Computed values

With PET-OMat-S+D3(BJ) (machine-learned potential), we obtain for TeSe (space group P3_221) a volume of 28.2 Å³/atom. With r2SCAN, we obtain for Ga3P2As (space group Imm2) (+2.4% uniaxial strain along [001]) a volume of 21.5 Å³/atom. With PET-OMat-S+D3(BJ) (machine-learned potential), we obtain for Ti2ZrPb3O9 (space group Pmm2) (-1.5% equibiaxial strain in (010)) a volume of 13.3 Å³/atom. With r²SCAN+rVV10, we obtain for HfSiSe (space group P4/nmm) a volume of 18.0 Å³/atom. As measured, it has a volume of 18.27 Å³/atom (diffraction). With PET-OMat-S (machine-learned potential), we obtain for Mg2Zn3S4Se (space group R3m) (+1.5% uniaxial strain along [11-20]) a volume of 22.2 Å³/atom. Calculations on Mn6PbGaC2 (space group P4/mmm) with SevenNet-0 (machine-learned potential) yield a volume of 12.0 Å³/atom. Calculations on LiC (space group Immm) (+4.5% equibiaxial strain in (001)) with PBE+D3 yield a volume of 12.2 Å³/atom. In the lab, unstrained LiC (Immm) shows a volume of 11.99 Å³/atom (diffraction). With PET-OMAD-S (machine-learned potential), we obtain for Si3C (space group R3m) a volume of 14.5 Å³/atom. With optB88-vdW, we obtain for ZrHfNi4Si4 (space group Cmmm) a volume of 13.8 Å³/atom. With r2SCAN, we obtain for PtPdNi2Si2Ge2 (space group Pm) a volume of 14.1 Å³/atom. With PBE, we obtain for RbBr2F (space group P4/mmm) a volume of 31.8 Å³/atom. Calculations on Zn2MnBa (space group P4/mmm) (ferromagnetic) with PBEsol yield a volume of 20.3 Å³/atom.